* zinc antimonide (ZnSb$_2$) (#14): r2SCAN+rVV10 enthalpy of formation -0.06 eV atom⁻¹
* CrB-type CaSi (Cmcm): PBEsol enthalpy of formation -0.59 eV atom⁻¹; vs experimental value: formation enthalpy -0.5141 eV/atom (powder, 298 K, Knudsen effusion mass spectrometry and microbalance)